DFT results

PBE+D3(BJ) run on LiBiO2 (R-3m) finished: atomic volume = 13.5 Å³/atom; vs observed: LiBiO2 (Ibam): volume 14.51 Å³/atom (diffraction)
LDA run on L10 FePd, at 1.5 GPa finished: atomic volume = 12.7 Å³/atom
r²SCAN run on Ti3VSi2Ge2 (Pmmm), at 12 GPa finished: atomic volume = 13.7 Å³/atom
GGA-PBEsol run on ScBiAl2O6 (R32) finished: atomic volume = 10.1 Å³/atom